Hf$_3$Ge$_2$ (No. 127) by vdW-DF3-opt2 → formation energy per atom -0.7 eV per atom
Tb4GaSbS9 (Aea2) by SCAN (remark: 4f levels left out) → calculated energy gap 2.6 eV [experimental value: band gap = 2.44 eV (orthorhombic)]
pyrochlore silver antimonate, single point on the r2SCAN geometry by r²SCAN0 → calculated energy gap 3.2 eV [experimental value: band gap = 2.3 eV (powder, spectroscopic ellipsometry)]
alpha-MnMoO4 (C2/m) by PBE+D3 (remark: D3 may have made this false) → unit-cell parameter a 10.445 Å, b-axis length 9.443 Å, c-axis lattice parameter 7.121 Å, ∠(a, c) 106.87 deg [experimental value: a = 10.469, b = 9.516, c = 7.143 Å (single crystal, single-crystal X-ray diffraction, on the paper's own axes)]
Ba2V4Te3O18 (C2/c) by r²SCAN+D4 → unit-cell parameter a 19.777 Å, b-axis length 5.598 Å, c-axis lattice parameter 14.767 Å, ∠(a, c) 98.99 deg
rhombohedral perovskite cesium germanium triiodide by vdW-DF-cx → volume per atom 41 A^3/atom [experimental value: volume = 42.79 Å³/atom (293 K, diffraction)]
M-type hexaferrite barium ferrite by r²SCAN+rVV10 (remark: the highest of several in any direction; with HSE06's ε∞) → longitudinal-optical (LO) phonon frequency at the Brillouin zone center 731 cm-1
chalcopyrite-type ZGP by HSE06+D3 → volume per atom 19 A^3/atom [experimental value: volume = 20.05 Å³/atom (diffraction)]
Ba$_2$TbNbO$_6$ (No. 87) by B3LYP (remark: 4f levels left out) → calculated energy gap 4.9 eV
CsCl-type thallium(I) bromide (No. 221), at the r2SCAN+rVV10 geometry by r²SCANh → calculated energy gap 2.7 eV [experimental value: band gap = 2.68 eV]
Mn$_7$SiO$_{12}$ (No. 142) by r²SCAN0 → volume per atom 10 A^3/atom [experimental value: volume = 10.33 Å³/atom (diffraction)]
rutile ruthenium(IV) oxide by DFT-PBE → magnetic moment 0.0 μB/atom
gold trichloride (No. 14) by HSE06+D3 → calculated energy gap 2.5 eV
Ti$_3$GeC$_2$ MAX phase by HSEsol (remark: without LO-TO splitting) → highest-frequency Γ mode without LO–TO splitting 713 cm-1 [experimental value: highest zone-centre phonon = 664 cm⁻¹ (highest Raman-active mode, A1g, Raman spectroscopy)]
thulium nickel borocarbide (No. 139) by LAK → formation energy per atom -0.4 eV per atom
LaCoGe3 (I4mm) by DFT-HSE06 → volume per atom 18 A^3/atom [experimental value: volume = 18.67 Å³/atom (diffraction)]
BaMn$_2$Sb$_2$ (No. 139) by r²SCAN+D3 (remark: D3 may have made this false) → spin moment per Mn atom 4.12 μ_B [experimental value: ordered moment = 3.83 μB (for Mn, at 6 K, by neutron diffraction, on a single crystal)]
spinel tricobalt tetroxide by DFT-HSE06 → unit-cell parameter a 8.055 Å [experimental value: a = 8.07 Å (spinel)]
rock salt barium telluride by rev-vdW-DF2 → volume per atom 43 A^3/atom [experimental value: volume = 42.62 Å³/atom (diffraction)]
fluorite CdF2 (Fm-3m) by B3LYP → highest Γ-point phonon frequency including LO-TO splitting 376 cm-1, longitudinal-optical (LO) phonon frequency at the Brillouin zone center 376 cm-1 [experimental value: zone-centre LO phonon = 384 cm⁻¹ (fluorite, single crystal, 295 K)]
orthorhombic ZnSb (Pbca) by r²SCANh → compression modulus 57 GPa [experimental value: bulk modulus = 54.8 GPa (roughly, at 300 K, from ultrasonic elastic constants)]
zircon-type yttrium chromate(V) by PBE0 → volume per atom 13 A^3/atom [experimental value: volume = 13.17 Å³/atom (diffraction)]
Cs$_2$Hg$_6$S$_7$ (No. 102) by vdW-DF-cx → volume per atom 27 A^3/atom [experimental value: volume = 27.62 Å³/atom (215 K, diffraction)]
Tl2BiP2S7 (C2/c) by DFT-HSE06 → formation energy per atom -0.4 eV per atom
YRh$_2$ (No. 227) by r²SCAN+D3 → unit-cell parameter a 7.463 Å [experimental value: a = 7.459 Å (C15 Cu2Mg type)]
cubic barium fluoride by vdW-DF2 → compression modulus 54 GPa [experimental value: bulk modulus = 57 GPa (cubic, 293 K, polycrystal average from single-crystal data)]
spinel germanium(IV) nitride by B3LYP → calculated minimum direct band gap 3.70 eV
yellow-phase cesium tin triiodide, at the r2SCAN+rVV10 geometry by G0W0 and the Bethe-Salpeter equation, for the lowest exciton, which may be dark or indirect → calculated optical gap 3.02 eV
alpha-MgH2 (P42/mnm) by rev-vdW-DF2 → formation energy per atom -0.2 eV per atom [experimental value: formation enthalpy = -74.5 kJ/mol (rutile type, 298 K)]
boron carbide (No. 8) by revPBE (remark: of the electrons alone, at long wavelengths) → refractive index 2.66, optical birefringence 0.0441 [experimental value: B4C (trigonal, R-3m): refractive index = 3.231 (at 589 nm)]
Ca2N (R-3m) by revPBE → compression modulus 33 GPa [experimental value: bulk modulus = 45 GPa (synchrotron powder XRD in a diamond-anvil cell at room temperature)]
bixbyite-type thulium sesquisulfide by LAK → unit-cell parameter a 12.596 Å [experimental value: a = 12.489 Å (diffraction)]